Calculated properties

crystal; space group; measured; functional; formation energy [eV per atom]
Ti2NbSn; P42/mmc; -; PBE; -0.24
La2MgO4; I4/mmm; -; r2SCAN; -3.35
CaVS2; R-3m; -; r2SCAN; -1.82
Cs2PoO3; P321; -; r2SCAN; -1.42
Cs2AgBiBr6; R-3m; -; HSEsol; -1.22
Cs2O2; Immm; formation enthalpy = -497.87 kJ/mol (298.15 K); r2SCAN; -1.14
DyGaSb2; Cmcm; -; r2SCAN; -0.69
La2Al2Si3; R-3m; -; r2SCAN; -0.51
Na4SiO4; P-43n; Na4SiO4 (P-1): formation enthalpy = -2.42 eV/atom (298 K, Kubaschewski's thermochemical tables); HSE06; -2.10
LuFeNi4; P-6m2; -; r2SCAN; -0.23
Rb2Ba3Cu2Sb2S10; C2/m; -; r2SCAN+rVV10; -1.25
CaTiN2; P4/nmm; -; r2SCAN; -1.64